DFT results

YNi2B2C (I4/mmm) was studied in r²SCAN (remark: without LO-TO splitting), where its ω_max(Γ) equals 1266 cm-1.
TiTaC2 (R-3m, #166) was studied in r²SCAN, where its plasma frequency equals 6.4 eV, its rms Fermi velocity √⟨v_F²⟩ equals 0.76 ×10⁶ m/s, its logarithmic moment ω_ln of the Eliashberg function equals 34 meV, its ħω̄_2 equals 48 meV, its λ⟨(ħω)²⟩ equals 1200 meV² and its median phonon energy weighted by α²F(ω)/ω equals 34 meV.
BaAg2SnS4 (I222) was studied in HSE, where its high-frequency dielectric constant equals 5.58, its refractive index (RI) equals 2.36, its birefringence equals 0.196, its sub-bandgap reflectance equals 0.164 and its high-frequency polarizability α_∞ equals 29.3 Å³ per formula unit.
Within r2SCAN+rVV10 and r2SCAN, YAuSe2 (Pmn21, #31) is found to have an electron Fröhlich coupling constant of 1.13, an electron polaron stabilization energy of 22 meV, a polaron-renormalized electron effective mass of 0.50 m₀, a Frohlich coupling strength for holes of 1.45, a polaron binding energy for holes of 28 meV and a hole-polaron mass m_pol of 0.78 m₀.
Within r2SCAN+SOC, electron transport in YAg2SbS4 (P2/m, #10) (remark: The undoped crystal's own electrons and holes change the coefficient by 10 μV/K or more up to 10¹⁸ per cm³ at 600 K and up to 10¹⁹ at 900 K, and the second set's often at heavier doping and lower temperature too. Those values hang on the gap, and on giving electrons and holes the same relaxation time. r2SCAN usually makes a gap too narrow. HSE06 gives these bands a gap of 0.79 eV) is found to have a (S²σ/τ)_max at T = 300 K of 14 ×10¹⁰ W/(m K² s), a (S²σ/τ)_max at T = 600 K of 45 ×10¹⁰ W/(m K² s) and a (S²σ/τ)_max at T = 900 K of 78 ×10¹⁰ W/(m K² s).
Within r2SCAN+U, MgZnNiTi3O9 (P3, #143) (at 300 K) is found to have a third- to second-order force ratio F_3/F_2 in percent at classical thermal displacements of 15, a percentage of the inverse lifetime of heat-carrying phonons due to four-phonon collisions of 7 and a Wigner coherence term as a percentage of total κ_L of 14.
Within HSE06+SOC, holes in MoS2 (P-6m2) is found to have a (S²σ/τ)_max at T = 300 K of 6.0 ×10¹⁰ W/(m K² s), a (S²σ/τ)_max at T = 600 K of 20 ×10¹⁰ W/(m K² s) and a (S²σ/τ)_max at T = 900 K of 39 ×10¹⁰ W/(m K² s).
Zn2SnGeP4 (I-4) (at 300 K) was studied in r²SCAN, where its median mean free path of heat carriers equals 430 nm, its median group velocity of heat-carrying phonons equals 2.9 km s⁻¹ and its median τ of heat-carrying phonons equals 130 ps.
Electron transport in Ba2NBr (R-3m, #166) was studied in HSE06+SOC, where its (S²σ/τ)_max at T = 300 K equals 11 ×10¹⁰ W/(m K² s), its (S²σ/τ)_max at T = 600 K equals 31 ×10¹⁰ W/(m K² s) and its (S²σ/τ)_max at T = 900 K equals 55 ×10¹⁰ W/(m K² s).
Electron transport in cubic perovskite PbTiO3 was studied in HSE06+SOC, where its Seebeck coefficient at 300 K and a carrier concentration of 1e+18 cm⁻³ equals -678 μV/K, its Seebeck coefficient at 300 K and a carrier concentration of 1e+19 cm⁻³ equals -480 μV/K, its Seebeck coefficient at 300 K and a carrier concentration of 1e+20 cm⁻³ equals -282 μV/K and its Seebeck coefficient at 300 K and a carrier concentration of 1e+21 cm⁻³ equals -95 μV/K.
Within r²SCAN, Sc2MgRh4Ga (P4/mmm, #123) is found to have a plasma frequency of 4.4 eV, an rms Fermi velocity √⟨v_F²⟩ of 0.61 ×10⁶ m/s, a logarithmic moment ω_ln of the Eliashberg function of 18 meV, a ħω̄_2 of 22 meV, a λ⟨(ħω)²⟩ of 62 meV² and a median phonon energy weighted by α²F(ω)/ω of 18 meV.
Within r2SCAN+rVV10, graphite (C) (P63/mmc, #194) (at 300 K) is found to have a κ-weighted median phonon group velocity for transport along the most conductive direction of 7.8 km s⁻¹ and a median relaxation time of heat-carrying phonons along the highest-κ direction of 10 ps.
Within HSE, Ca2TiWO6 (P21/c, #14) is found to have a high-frequency dielectric constant of 8.03, a refractive index (RI) of 2.83, a birefringence of 0.164, a sub-bandgap reflectance of 0.229 and a high-frequency polarizability α_∞ of 19.4 Å³ per formula unit.
C9H6N12S4Zn4 (R3m, #160) was studied in r2SCAN+rVV10, where its phonon free energy F_ph(50 K) equals 147 meV per atom, its phonon free energy F_ph(100 K) equals 145 meV per atom, its phonon free energy F_ph(200 K) equals 136 meV per atom, its phonon free energy F_ph(298 K) equals 122 meV per atom, its phonon free energy F_ph(600 K) equals 51 meV per atom and its phonon free energy F_ph(1000 K) equals -86 meV per atom.
Free holes in La2Mo2O9 (P1, #1) was studied in HSE06+SOC, where its Seebeck coefficient at 900 K and a carrier concentration of 1e+18 cm⁻³ equals 756 μV/K, its Seebeck coefficient at 900 K and a carrier concentration of 1e+19 cm⁻³ equals 558 μV/K, its Seebeck coefficient at 900 K and a carrier concentration of 1e+20 cm⁻³ equals 359 μV/K and its Seebeck coefficient at 900 K and a carrier concentration of 1e+21 cm⁻³ equals 158 μV/K.
Within r²SCAN, BaSiO3 (C2/c, #15) (at 300 K) is found to have a third- to second-order force ratio F_3/F_2 in percent at classical thermal displacements of 14, a percentage of the inverse lifetime of heat-carrying phonons due to four-phonon collisions of 5 and a Wigner coherence term as a percentage of total κ_L of 11.
La2SiO5 (C2/c) was studied in r²SCAN, where its E_form equals -3.58 eV/atom.
Within r2SCAN and r2SCAN+rVV10, Mg2CdZn2Te5 (I-4m2) is found to have a largest linear electro-optic coefficient of 3.65 pm/V, a largest product of the cubed refractive index and the Pockels coefficient of 60.1 pm/V and a maximum electro-optic figure of merit n³r/ε (ε along the field) of 6.64 pm/V.
Within r²SCAN, γ-WO3 is found to have a wavenumber of the highest-lying longitudinal polar phonon of 1047 cm-1.
Ta4Rh5Sb5 (I-4, #82) (at 600 K) was studied in r²SCAN, where its lattice thermal conductivity (k_L) equals 5.8 W/m-K, its isotopically pure lattice thermal conductivity equals 5.8 W/m-K, its lattice thermal conductivity at a grain size of 100 nm equals 3.5 W/m-K, its phonon thermal diffusivity equals 2.9 mm²/s, its constant-volume heat capacity equals 1.98 MJ/(m³ K) and its heat-capacity-weighted anharmonic phonon linewidth as a percentage of frequency equals 1.1.
Within r2SCAN+U+rVV10, CsTi2Cl7 (P2/c, #13) (at 600 K) is found to have a phonon thermal conductivity in the a direction inside one 100 nm grain of 0.35 W/m-K, a κ_L ∥ b (within one 100 nm grain) of 0.63 W/m-K and a κ_L ∥ c (within one 100 nm grain) of 0.62 W/m-K.
Within r²SCAN, CuAl3P2Se2 (P-4m2, #115) is found to have a phonon free energy F_ph(50 K) of 46 meV per atom, a phonon free energy F_ph(100 K) of 43 meV per atom, a phonon free energy F_ph(200 K) of 29 meV per atom, a phonon free energy F_ph(298 K) of 6 meV per atom, a phonon free energy F_ph(600 K) of -106 meV per atom and a phonon free energy F_ph(1000 K) of -311 meV per atom.
Free holes in Dion–Jacobson RbLaNb2O7 (Imma, #74) was studied in r2SCAN+SOC (remark: The holes are so heavy that they may hop rather than move in bands, which the calculation assumes), where its Seebeck coefficient at 900 K and a carrier concentration of 1e+18 cm⁻³ equals 859 μV/K, its Seebeck coefficient at 900 K and a carrier concentration of 1e+19 cm⁻³ equals 661 μV/K, its Seebeck coefficient at 900 K and a carrier concentration of 1e+20 cm⁻³ equals 463 μV/K and its Seebeck coefficient at 900 K and a carrier concentration of 1e+21 cm⁻³ equals 268 μV/K.
Experiment gives V3S4 (C2/m) a volume of 15.62 Å³/atom (diffraction). V3S4 (C2/m, #12) was studied in r²SCAN, where its atomic volume equals 16.6 Å^3/atom.